Calculated properties

When ordered Sn0.125Si0.875 (No. 121) is calculated with GFN1-xTB (tight binding), the volume is 22.9 Å³ per atom.
We ran PET-OMat-S (machine-learned potential) on Hg9Co2K (No. 191) and found that its volume is 25.1 Å³ per atom.
When TlSe-type InKS2 is calculated with r2SCAN, the volume is 25.6 Å³ per atom. In experiments on InKS2 (C2/c), the volume is 27.91 Å³/atom (diffraction).
When fcc Ir (No. 225) is calculated with LDA, the volume is 13.8 Å³ per atom. Experiment gives it a volume of 14.15 Å³/atom (diffraction).
When InAuS3 (No. 15) is calculated with PBEsol, the volume is 21.5 Å³ per atom.
We ran PBE on PbMgLi2 (No. 194) and found that its volume is 22.8 Å³ per atom. In the lab, PbMgLi2 (Fm-3m) shows a volume of 19.49 Å³/atom (diffraction).
When CoSr3O4F (No. 140) is calculated with PBE+U, the volume is 14.9 Å³ per atom.
We ran PET-OMat-S (machine-learned potential) on ZrAu2 (I4/mmm) and found that its volume is 19.0 Å³ per atom.
We ran SevenNet-0 (machine-learned potential) on PtZrSi (No. 93) and found that its volume is 19.4 Å³ per atom. In the lab, PtZrSi (Pnma) shows a volume of 16.17 Å³/atom (295 K, diffraction).
We ran PBE on ZrGeSi2O8 (No. 156) and found that its volume is 21.4 Å³ per atom.
When ferroelectric LiNbO3 (R3c) is calculated with PBEsol, the volume is 10.5 Å³ per atom. In the lab, it shows a volume of 10.62 Å³/atom (diffraction).
When AgCu3Ni2Sn2 (Pmm2) (+1.5% uniaxial strain along [100]) is calculated with PBEsol, the volume is 14.1 Å³ per atom.
When Cd3Ta (No. 221) (under biaxial strain of -1% in the (001) plane) is calculated with PBE, the volume is 19.7 Å³ per atom.
When ZnCs3Br5 (No. 140) (under biaxial strain of -4.5% in the (001) plane) is calculated with PET-OMAD-S (machine-learned potential), the volume is 36.1 Å³ per atom.
We ran r2SCAN on VTi3Si2Ge2 (No. 47) (under biaxial strain of +0.8% in the (001) plane) and found that its volume is 14.9 Å³ per atom.
When ordered CGe2.5Si2.5 (No. 156) is calculated with MACE-MPA-0 (machine-learned potential), the volume is 18.0 Å³ per atom.
We ran r2SCAN on PdW2NbSi5 (No. 8) and found that its volume is 14.3 Å³ per atom.
We ran MACE-MPA-0 (machine-learned potential) on Al2GaInMg2O8 (No. 6) and found that its volume is 11.0 Å³ per atom.
We ran PET-OMat-S (machine-learned potential) on chalcopyrite ZnSnAs2 (I-42d) and found that its volume is 26.3 Å³ per atom. In the lab, it shows a volume of 25.04 Å³/atom (diffraction).
When ordered Ta0.5Nb0.5N (No. 10) is calculated with LDA, the volume is 10.4 Å³ per atom.
We ran LDA on Al6MoTi (No. 123) (under biaxial strain of -1.2% in the (001) plane) and found that its volume is 14.5 Å³ per atom.
We ran GFN1-xTB (tight binding) on BN (No. 42) (-2.4% [100] uniaxial strain) and found that its volume is 9.2 Å³ per atom. Experiment gives unstrained BN (F-43m) a volume of 5.91 Å³/atom (diffraction).
When Ru4Mn3NaO12 (No. 204) is calculated with PBE+U, the volume is 10.8 Å³ per atom.
We ran PBEsol on VHf2N3 (No. 164) (under biaxial strain of -2.4% in the (11-20) plane) and found that its volume is 10.2 Å³ per atom.
When HgCs2F4 (No. 139) (under biaxial strain of +1.5% in the (001) plane) is calculated with MACE-MPA-0+D3(BJ) (machine-learned potential), the volume is 23.3 Å³ per atom.
We ran PBE on Al2ZnP2I2 (No. 1) and found that its volume is 28.7 Å³ per atom.
We ran PBE+D3(BJ) on ordered W0.5Mo0.5S2 (No. 187) and found that its volume is 17.3 Å³ per atom.
When TaBaNO2 (No. 123) is calculated with SevenNet-l3i5 (machine-learned potential), the volume is 14.2 Å³ per atom.
We ran PBEsol on Na6CS (No. 47) and found that its volume is 26.3 Å³ per atom.
We ran PBE on Ga2InScO6 (No. 156) (pressure: 2 GPa) and found that its volume is 11.9 Å³ per atom.
When Al3Zr3C5 (No. 194) (+2% [0001] uniaxial strain) is calculated with PBEsol, the volume is 12.2 Å³ per atom.
We ran r2SCAN on Pd3Pt2Ge2Si3 (No. 156) (pressure: 10 GPa) and found that its volume is 15.7 Å³ per atom.